We ran r2SCAN on ZrNbGe₂Si₂ in C2 and found that its electronic DOS in a window of about ±0.2 eV centered on the Fermi energy is 0.234 states/eV per atom.
When ordered Ge₀.₅Si₀.₅C in P-6m2 (external pressure of 4 GPa) is calculated with PBE+D3(BJ), the average volume per atom is 13.7 Å3/atom.
When Li₂SnWS₆ in R3 is calculated with PET-OMat-S (machine-learned potential) (remark: without LO-TO splitting), the maximum zone-center phonon frequency (no LO-TO splitting) is 419 1/cm.
We ran MACE-MPA-0 (machine-learned potential) on La2BiAl3O9 in P-3m1 and found that its ΔE_f is -3.02 eV atom⁻¹.
When V₂Al in P4₂/mnm is calculated with PBE, the electronic DOS in a window of about ±0.4 eV centered on the Fermi energy is 1.006 states/eV per atom, the polycrystalline shear modulus in the Voigt-Reuss-Hill approximation is 82.32 GPa, the Young's modulus (Voigt–Reuss–Hill average) is 210.4 GPa, the elastic stiffness c11 is 268.3 GPa, the elastic stiffness c12 is 104.0 GPa and the elastic stiffness c13 is 101.3 GPa.
When rock-salt GeSe in Fm-3m is calculated with PW91, the average volume per atom is 22.6 Å3/atom. Experimentally, GeSe (Pnma) has a volume of 22.57 Å³/atom (diffraction).
We ran LDA+U on CSi₃O₈ in C2 and found that its average volume per atom is 10.4 Å3/atom.
When ordered K₀.₆Na₀.₄Cl in Immm (+0.5% axial strain in the [010] direction) is calculated with PBEsol, the lattice constant a is 4.164 Å, the unit-cell edge length b is 6.083 Å, the unit-cell parameter c is 21.25 Å, the ρ_calc is 2.102 g/cm^3, the mean nearest-neighbor separation is 2.902 Å and the shortest Cl–X distance (X in the first shell) is 2.778 Å.
We ran PBE on face-centered cubic titanium and found that its electronic DOS in a window of about ±0.2 eV centered on the Fermi energy is 1.637 states/eV per atom and its Fermi velocity averaged over the Fermi surface is 3.567 10⁵ m/s.
We ran LDA on SnGeS4 in P-3m1 and found that its B_0 is 44 GPa.
When RbAgIn2Br8 in P-1 (at 4 GPa) is calculated with PBEsol, the calculated lowest direct band-gap energy E_dir is 0.919 eV.
When CaZnO₂ in P3m1 is calculated with PBEsol, the average volume per atom is 14.5 Å3/atom.
We ran PBE on ordered Ge₀.₅Si₂.₅N₄ in R-3m (under biaxial strain of +2.4% in the (0001) plane) and found that its strain energy per atom is 21.45 meV atom⁻¹ and its half-trace of the in-plane stress tensor (compression negative) is 15.87 GPa.
We ran r2SCAN on TaSiC2 in P3m1 and found that its electronic DOS in a window of about ±0.2 eV centered on the Fermi energy is 0.280 states/eV per atom.
We ran PBE+D3(BJ) on WSeTe in P-6m2 and found that its average volume per atom is 21.9 Å3/atom.
We ran PBEsol on Heusler Ni₂MnSn in Fm-3m (under biaxial strain of -1.5% in the (111) plane) and found that its magnetization M is 0.99 Bohr magnetons per atom. When unstrained Ni2MnSn (Fm-3m) is measured, the net moment is 1.01 μB/atom.
When In₂PN in P-4m2 is calculated with r2SCAN, the average volume per atom is 20.2 Å3/atom.
We ran PBE+U on Na2VMn2O7 in P-1 and found that its lattice constant a is 6.763 Å, its unit-cell edge length b is 6.918 Å and its unit-cell parameter c is 7.779 Å.
When L12 Ni₃Fe in Pm-3m (under biaxial strain of +1% in the (001) plane) is calculated with EAM (force field), the average volume per atom is 10.5 Å3/atom. As measured, unstrained Ni3Fe (Pm-3m) has a volume of 11.14 Å³/atom (diffraction).
We ran MACE-MPA-0 (machine-learned potential) on HfZrGe₂O₈ in Cm and found that its average volume per atom is 12.7 Å3/atom.
When lanthanum scandate in I4/mcm is calculated with MACE-MPA-0+D3(BJ) (machine-learned potential) (remark: without LO-TO splitting), the maximum zone-center phonon frequency (no LO-TO splitting) is 729 1/cm.
When rock-salt YS in Fm-3m is calculated with LDA, the average volume per atom is 19.9 Å3/atom. When it is measured, the volume is 20.65 Å³/atom (diffraction).
We ran PBE on Zr₄V₄W₃Re in C2/m (+2% axial strain in the [100] direction) (remark: doubtful) and found that its electronic DOS in a window of about ±0.4 eV centered on the Fermi energy is 0.967 states/eV per atom.
We ran LDA on CuMn₂AsSe₄ in Cm (under biaxial strain of +2% in the (001) plane) and found that its magnetization M is 0.00 Bohr magnetons per atom.